r²SCAN+rVV10 gives stannite copper cadmium tin selenide a formation energy of -0.43 eV/atom.
r²SCAN+rVV10 gives A15 trivanadium silicide in #223 an aggregate shear modulus of 88.3 GPa, an effective isotropic Young modulus Y of 232 GPa, a Poisson's ratio (polycrystalline average) of 0.315, a c11 of 344 GPa, a c12 of 143 GPa and a c13 of 143 GPa. As measured, it has a Young's modulus of 213 GPa (ultrasonic), a Poisson's ratio of 0.298, a C11 of 287.3 GPa (A15, single crystal, 298 K) and a C12 of 151 GPa (single crystal, 77 K, ultrasonic).
vdW-DF2 predicts that yttrium orthoaluminate perovskite has a formation energy of -3.66 eV/atom. When it is measured, the formation enthalpy is -1813.4 kJ/mol, or -3.7589 eV/atom (perovskite, 298 K).
BEEF-vdW predicts that LuMnO3 in P63cm has a magnetic moment of 0.27 μB per atom.
rVV10 predicts that β-iron(II) sulfate has a spin moment of iron of 3.30 μB. Measurements on FeSO4 (CrVO4 type, Cmcm) find an ordered moment of 4.1 μB (for Fe).
BLYP predicts that full-Heusler MnCo2Ge has a spin moment of cobalt of 1.02 μB and a spin moment of manganese of 3.02 μB. As measured, it has an ordered moment of 0.93 μB (for Co, XMCD) and an ordered moment of 3.25 μB (for Mn, XMCD).
DFT (PBEsol) gives Rb(H2SeO3)(HSeO3) in P212121 a cell length a of 5.918 angstrom, a lattice parameter b of 6.255 angstrom and a c of 17.774 angstrom. In the lab, Rb(H2SeO3)(HSeO3) (P212121) shows a = 5.899, b = 6.243, c = 17.909 Å (diffraction, on the paper's own axes).
vdW-DF-cx predicts that Rb2ZrF6 in P-3m1 (remark: without LO-TO splitting) has a top zone-centre optical mode of 564 1/cm.
revTPSS predicts that Mn3B4 in #71 has a formation energy of -0.49 eV/atom. Experiment gives it a formation enthalpy of -236.4 kJ/mol (orthorhombic, 298 K).
r²SCAN0 gives CaZnOS (calcium zinc oxysulfide) in #186 a volume of 17.2 Å^3/atom.
PBE0 predicts that TbInO3 in P63cm (remark: 4f levels left out) has a calculated lowest direct bandgap of 4.53 eV.
SCAN predicts that MnSiO3 in P21/c has a c33 of 156 GPa, a c44 of 53.8 GPa and a c66 of 53.9 GPa.
RPBE gives chromium germanium carbide MAX phase in #194 a compression modulus of 165 GPa. When it is measured, the bulk modulus is 169 GPa (anvil cell compression).
RPBE gives cristobalite-type boron phosphate in #82 a volume of 11.4 Å^3/atom. Experiment gives it a volume of 10.38 Å³/atom (diffraction).
DFT (PBE) predicts that tetragonal Nb5Ge3 has a cell length a of 10.219 angstrom and a c of 5.163 angstrom. Measurements on it find a = 10.14, c = 5.15 Å (W5Si3 type, phase composition given as NbGe0.54).
BLYP predicts that CaAl4O7 (CA2) in #15 has a volume of 13.0 Å^3/atom. In experiments on CaAl4O7 (C2/c), the volume is 12.32 Å³/atom (diffraction).
r²SCAN+D4 predicts that garnet-type Al2Co3Si3O12 has a cell length a of 11.410 angstrom. In the lab, Al2Co3Si3O12 (Ia-3d) shows a = 11.459 Å (diffraction).
r2SCAN meta-GGA gives orthorhombic platinum silicide in #62 a formation energy of -0.69 eV/atom. When it is measured, the formation enthalpy is -120 kJ/mol (298.15 K).
r²SCAN+D3 predicts that ScSI in #59 has a volume of 29.5 Å^3/atom.
r²SCAN, harmonic gives NdGaO3 in Pnma (remark: without LO-TO splitting) a top zone-centre optical mode of 695 1/cm.
r2SCAN meta-GGA gives stibiocolumbite (NbSbO4) (based on the r²SCAN-rVV10 crystal structure) (remark: of the electrons alone, at long wavelengths) a refractive index n of 2.40 and a birefringence of 0.0545. Measurements on NbSbO4 (Pna21) find a refractive index of 2.3977 (stibiocolumbite, at 589 nm, least principal value, natural mineral, may contain Ta).
BLYP predicts that rock-salt silver(I) chloride has a volume of 23.9 Å^3/atom. Measurements on AgCl (Fm-3m) find a volume of 21.33 Å³/atom (diffraction).
HSE06 with spin-orbit coupling predicts that CaI2 (calcium iodide) in #164 (based on the r²SCAN-rVV10 crystal structure) has a calculated VBM–CBM gap of 4.24 eV. As measured, it has a band gap of 6.0 eV.
DFT-LDA predicts that PtPr in #62 has a formation energy of -1.06 eV/atom. As measured, PtPr (Cmcm) has a formation enthalpy of -206.9 kJ/mol (298 K, high temperature calorimetry).